Calculated properties

Q: What does LDA give for TaIrGe (F-43m)?
A: The computed band gap is 0.9 eV.
Measurements on it find a band gap of 1.64 eV (cubic half-Heusler (LiAlSi-type), ceramic, 300 K, UV-vis diffuse reflectance).

Q: What does r2SCAN give for beta-CCuNS (R3m)?
A: The lowest optical phonon at the zone centre (negative if imaginary) is 113.1 cm⁻¹, the mean lattice thermal conductivity at 300 K is 3.188 W/(m K), the lattice thermal conductivity across the c axis at 300 K is 2.442 W/(m K), the lattice thermal conductivity along the c axis at 300 K is 4.680 W/(m K) and the mean lattice thermal conductivity at 300 K with a single isotope of each element is 3.197 W/(m K).

Task: estimate the r2SCAN result for Mg₃SSe₂ (Immm) (+2% biaxial strain parallel to (001)).
Answer: computed smallest direct gap 2.748 eV

Task: estimate the r2SCAN result for AlCa₃Ga₂La₃Si₃ (C2).
Answer: volume 26 Å³/atom

Q: What does MACE-MPA-0 (machine-learned potential) give for PbSn₄Te₅ (R-3m)?
A: The elastic constant C44 is 32.56 GPa, the Poisson's ratio (Hill average) is 0.270, the longitudinal speed of sound in a polycrystal is 3.136 km/s, the transverse speed of sound in a polycrystal is 1.761 km/s and the elastic Debye temperature is 181.4 K.

Q: What does WC give for PbYZr (P4/nmm)?
A: The density of states within about 0.2 eV of the Fermi level is 0.813 states/eV per atom.

Task: estimate the SevenNet-0 (machine-learned potential) result for Ru₅Si₄Ta (P4/mmm).
Answer: shear modulus (Hill average) 56.87 GPa, Young's modulus (Hill average) 159.5 GPa, elastic constant C11 346.6 GPa, elastic constant C12 216.0 GPa, elastic constant C13 241.5 GPa and elastic constant C33 351.5 GPa

Task: estimate the PET-MAD-S 1.6 (machine-learned potential) result for Hg₅S₂Se₂Te (R3m) (remark: without LO-TO splitting).
Answer: highest zone-center phonon frequency 254 cm-1

Q: What does HSE06 give for CaCu2As2 (P-3m1)?
A: The computed band gap is 0.0 eV.

Q: What does HSE06 give for BMg₃N₃ (P4/mmm) (pressure: 5 GPa)?
A: The computed smallest direct gap is 1.574 eV.

Task: estimate the HISS result for Be2CdPbSe4 (I-4).
Answer: elastic constant C44 17.49 GPa

Q: What does r2SCAN+D3(BJ) give for CaN₂O₄Ta₂Zn (I-42m)?
A: The hole mass (harmonic mean over directions) is 0.412 m_e and the highest zone-centre vibration of the computed cell is 967.4 cm⁻¹.